First-principles data

Within HISS, ZrAuCu4 [F-43m, No. 216] (+1.6% biaxial strain in the (111) plane) is found to have an electronic density of states near the Fermi level (within about 0.2 eV) of 0.392 states/eV per atom, a strain energy of 6.122 meV/atom and an average in-plane stress (σ_xx + σ_yy)/2 (tensile > 0) of 4.213 GPa.
Within r2SCAN+D3(BJ), SO3 [P2_1/c, No. 14] (+3% biaxial strain in the (010) plane) is found to have a lattice constant a of 6.277 Å, a lattice parameter b of 4.033 Å, a c-axis lattice parameter of 9.223 Å, a crystallographic density D_x of 2.423 g/cm3, an average nearest-neighbor distance of 1.463 Å and a min. O–1NN distance of 1.408 Å. Experiment gives SO3 (P21/c) a = 6.2, b = 4.06, c = 9.31 Å (X-ray diffraction, on the paper's own axes). Experiment gives unstrained SO3 (asbestos-like form, P21/c) a density of 2.42 g/cm³.
Zr2TiTe6 [R-3] was studied in BEEF-vdW, where its formation energy from the elements equals -0.79 eV atom⁻¹.
CuInSiS4 [I-4] (+0.5% biaxial strain in the (001) plane) was studied in PBEsol, where its wavenumber of the lowest-lying optical phonon at the Brillouin zone centre (negative if imaginary) equals 83.55 cm^-1, its relative permittivity ε_r (electronic contribution, averaged over directions) equals 7.234 and its zero-frequency electronic refractive index (directional average) equals 2.690.
TlSrSCl [R3m, No. 160] (on the lattice of KSrSCl) was studied in r2SCAN, where its average nearest-neighbor distance equals 2.978 Å and its ⟨d_NN⟩ (Tl site, 6-fold coordination) equals 3.289 Å.
Sr2MnTeO6 [I4/m, No. 87] was studied in HSE06 (remark: not the ground state), where its largest atomic spin magnetic moment equals 4.402 μB.
Within r2SCAN+rVV10, FeAuF6 [R-3, No. 148] is found to have a V/N of 12.8 Å³ per atom.
ScTiFe4 [F-43m, No. 216] was studied in r2SCAN (remark: doubtful), where its crystallographic density D_x equals 6.261 g/cm3, its average nearest-neighbor distance equals 2.597 Å, its lattice constant a equals 6.948 Å and its ⟨d_NN⟩ (Fe site, 6-fold coordination) equals 2.457 Å.
CsGeTlCl6 [P312, No. 149] was studied in r2SCAN (remark: without LO-TO splitting), where its ω_max(Γ) equals 243 cm^-1.
Fe2Si [P-3m1, No. 164] (+0.5% biaxial strain in the (0001) plane) was studied in HISS, where its electronic density of states near the Fermi level (within about 0.2 eV) equals 0.196 states/eV per atom, its spin polarization near the Fermi level equals -12.54 % and its largest atomic spin magnetic moment equals 3.151 μB.
Within TPSSh, Na2LiTaS4 [P-42m, No. 111] is found to have a calculated direct gap E_g,dir of 4.159 eV.
Within r2SCAN, SrCoF6 [R-3m, No. 166] (+1.5% uniaxial strain along [1-100]) is found to have a V/N of 12.7 Å³ per atom.
BaMg3SnN4 [Cm, No. 8] was studied in HSE06, where its calculated direct gap E_g,dir equals 2.357 eV.
AgIn2 [P6_3/mmc, No. 194] was studied in optB88-vdW, where its calculated E_g equals 0.00 eV. Experiment gives AgIn2 (C16, I4/mcm) a band gap of 0 eV (a metal, no gap).
Within HSE06, Cs2Cu2Cl2IBr [Amm2, No. 38] (+3% uniaxial strain along [001]) is found to have a V/N of 33.5 Å³ per atom.
WPtCd [P4/nmm, No. 129] (+3% biaxial strain in the (001) plane, other dimensions held) was studied in PBEsol, where its electronic density of states near the Fermi level (within about 0.2 eV) equals 0.533 states/eV per atom, its strain energy equals 39.70 meV/atom and its average in-plane stress (σ_xx + σ_yy)/2 (tensile > 0) equals 11.35 GPa.
SrCa5P3At3 [Cm] (at 1.5 GPa) was studied in PBEsol, where its wavenumber of the lowest-lying optical phonon at the Brillouin zone centre (negative if imaginary) equals 54.70 cm^-1, its relative permittivity ε_r (electronic contribution, averaged over directions) equals 6.811 and its zero-frequency electronic refractive index (directional average) equals 2.610.
beta-Al2TiO5 [Cmcm, No. 63] (+2% uniaxial strain along [001]) was studied in r2SCAN, where its static dielectric constant ε_0 equals 17.8.
Cs2NaAsCl6 [Fm-3m] was studied in r2SCAN, where its maximum phonon frequency at Γ (simulation cell) equals 275.0 cm^-1.
Within PBEsol, AlIn3P3Sb [Pm, No. 6] (+2.4% uniaxial strain along [100]) (remark: without LO-TO splitting) is found to have an ω_max(Γ) of 409 cm^-1.
Within PBEsol, CdHg2ZnTe4 [R3m] is found to have a Voigt–Reuss–Hill shear modulus of 15.47 GPa, a Young's modulus E in the Hill approximation of 41.47 GPa, a single-crystal elastic constant C11 of 66.84 GPa, a single-crystal elastic constant C12 of 32.45 GPa, a single-crystal elastic constant C13 of 28.94 GPa and a single-crystal elastic constant C33 of 74.36 GPa.
Cs2MgPbTe4 [I-42m, No. 121] was studied in PET-OMat-S (machine-learned potential), where its bulk modulus B_0 equals 13 GPa.
Within PET-OMat-S (machine-learned potential), Pt2Pd2Zn [Immm] (remark: without LO-TO splitting) is found to have an ω_max(Γ) of 198 cm^-1.
Within GAM, CaPdGe [P63/mmc] (remark: doubtful: it relaxed to a cell whose proportions differ from the given one's by over 8%) is found to have a formation energy from the elements of -0.43 eV atom⁻¹.